- Y2PtZnO6 (R-3): mTASK calculated bandgap energy 2.80 eV
- Ni6In (R-3): HSEsol calculated bandgap energy 0.00 eV
- C30H12O4 (P-1), at 6 GPa: Hartree-Fock calculated bandgap energy 5.92 eV [measured: C30H12O4 (P-1): optical gap 2.2 eV (film, UV-vis absorption onset)]
- Cu7Ge (Fm-3m): AM05 calculated bandgap energy 0.00 eV
- CdHgS2 (Cm): TASK calculated bandgap energy 1.34 eV
- VSn2PtSe8 (P-3m1): DFT (LDA) calculated bandgap energy 0.00 eV
- HfZrSnTe6 (P3m1), +1.6% biaxial strain in the (11-20) plane: hybrid DFT (HSE06) calculated bandgap energy 0.00 eV
- Ca2BiNbO6 (C2/m): DFT-PBEsol calculated bandgap energy 1.85 eV
- Sn5Se3Te2 (C2/m), at 1.5 GPa: hybrid DFT (HSE06) calculated bandgap energy 0.00 eV
- TlInCuCl2Br2 (I4mm): WC calculated bandgap energy 0.00 eV
- In2SnF6 (C2/m): hybrid DFT (HSE06) calculated bandgap energy 2.66 eV
- FeIn3 (P42/mnm): hybrid DFT (HSE06) (remark: doubtful: a missing or small moment may come from starting with too little spin, or none) calculated bandgap energy 0.51 eV
- beta-beryllium oxide: PBE0@PBE calculated bandgap energy 9.78 eV [measured: BeO (P63mc): band gap 10.6 eV]
- TiCdMg2 (P4/mmm): DFT (r2SCAN) calculated bandgap energy 0.00 eV
- Pb2RuTaO6 (P4/mmm): rMS-RPBEl calculated bandgap energy 0.00 eV
- MgCdZn2O4 (Cmmm): rSCAN calculated bandgap energy 1.49 eV